DFT results

Compound, Symmetry, System, Theory, Remark, Result, measured
monoclinic lutetium oxide (201̄), "C2/m, #12", -, DFT-r2SCAN, with the H2O split, adsorption energy for H₂O bound to a cationic metal or metalloid centre -0.94 eV; E_ads(H₂O) − E_ads(NH₃) on a metal or metalloid ion -0.11 eV, -
rhombohedral Al2 C5 Cd2 Ti9 Tl2, "R3m, #160", -, r²SCAN+rVV10, -, mean atomic volume 14.8 Å³ per atom, -
monoclinic Cd5 Mg2 Sb2 Te4 (106), "C2/c, #15", -, r²SCAN+rVV10, -, valence band maximum below the vacuum level 5.07 eV, -
cubic Be1 Co1 Ni1 Si1, "F4̄3m, #216", hydrogen interstitial defect (Hᵢ), DFT-r2SCAN, -, binding energy E_b of one inserted H atom -1.58 eV; change in cell volume induced by one extra hydrogen atom 3.9 Å^3; Δμ_tot of the cell upon incorporation of a single H atom -0.08 μB, -
orthorhombic Bi1 Li3 Mg2 O6, "Fddd, #70", -, DFT-r2SCAN, -, ion-clamped dielectric constant (r²SCAN) 3.61, -
cubic Nd6 Se8 Th1, "Fm3̄m, #225", -, DFT-r2SCAN, -, mean atomic volume 28.1 Å³ per atom, -
orthorhombic As1 Ir2 Th1 (131), "Cmcm, #63", -, DFT-r2SCAN, -, ΔE_ads of undissociated CH₄ at the r²SCAN level -0.28 eV, -
sodalite-type tetracalcium trialuminate, -, -, DFT-r2SCAN, -, enthalpy of formation -3.30 eV per atom, -
CsCl-type AgCd, -, -, r²SCAN+rVV10, -, theoretical density 9.98 g cm⁻³; cohesive energy 2.32 eV per atom; Fermi-level density of states 0.247 per eV per atom, -
orthorhombic Ge1 Lu1 Si4 Th2, "Amm2, #38", -, DFT-HSE06, -, total magnetic moment per atom 0.00 Bohr magnetons per atom, -
monoclinic thorium germanate, "P2₁/c, #14", -, DFT-HSE06, -, mean atomic volume 13.2 Å³ per atom, ThGeO4 (I41/amd): volume = 14.24 Å³/atom (diffraction)
monoclinic Au1 O13 P5, "P2₁, #4", -, r²SCAN+rVV10, -, enthalpy of formation -1.98 eV per atom, -
triclinic Al10 Fe1 Mo9 O30, "P1, #1", -, r²SCAN+U, -, enthalpy of formation -2.55 eV per atom, -
monoclinic Ba4 Ge3 O10, "C2, #5", -, DFT-r2SCAN, -, mean atomic volume 16.9 Å³ per atom, -
monoclinic O13 Ti7 (001), "C2/m, #12", -, DFT-r2SCAN, -, E_vac − E_F 4.96 eV, -
TaW2Mo2, R-3m, (01-18) surface, DFT-r2SCAN, -, E_vac − E_F 4.46 eV, -
KTaN2, R-3m, -, r²SCAN+rVV10, -, shear modulus 102 GPa; Young modulus 247 GPa, -
rhombohedral cadmium zirconate, "R3̄, #148", -, DFT-HSE06, -, calculated band gap 4.75 eV, -
orthorhombic Hf1 Sc6 Zr2, "Amm2, #38", -, DFT-PBEsol, -, mean atomic volume 23.0 Å³ per atom, -
rhombohedral Ca8 Ga12 O27 (022̄1), "R3m, #160", -, DFT-r2SCAN, may be polar, surface energy 1.28 J/m2, -
tetragonal germanium dioxide, "I4/m, #87", -, DFT-r2SCAN, -, mean atomic volume 11.3 Å³ per atom, GeO2 (P42/mnm): volume = 9.20 Å³/atom (diffraction)
monoclinic Mg6 S5 Se1, "C2/m, #12", -, DFT-r2SCAN, -, enthalpy of formation -1.63 eV per atom, -
triclinic B2 Ba1 Bi1 Na1 O6, "P1̄, #2", -, r²SCAN+rVV10, -, enthalpy of formation -2.42 eV per atom, -
Ru4GaAl4Ge, Pmma, -, DFT-r2SCAN, -, enthalpy of formation -0.62 eV per atom, -